Simulation summary

SeZn (R3m), (0001) biaxial strain, ε_∥ = +2%, ε_⊥ = 0 by Stillinger-Weber (force field) (remark: without LO-TO splitting) -> highest zone-center phonon frequency 326 cm⁻¹ [experimental value: unstrained SeZn (zincblende, F-43m): highest zone-centre phonon 207 cm⁻¹ (Raman scattering)]
IrMo₂Pd₅ (Amm2), +2.25% shear deformation between [100] and [001] by PBEsol (remark: without LO-TO splitting) -> highest zone-center phonon frequency 233 cm⁻¹
Hg₃Mg₃S₅Te (P3m1) by r2SCAN (remark: without LO-TO splitting) -> highest zone-center phonon frequency 378 cm⁻¹
ordered Cs₀.₅Rb₀.₅MgSb (P4mm) by PET-OMAD-S (machine-learned potential) (remark: without LO-TO splitting) -> highest zone-center phonon frequency 248 cm⁻¹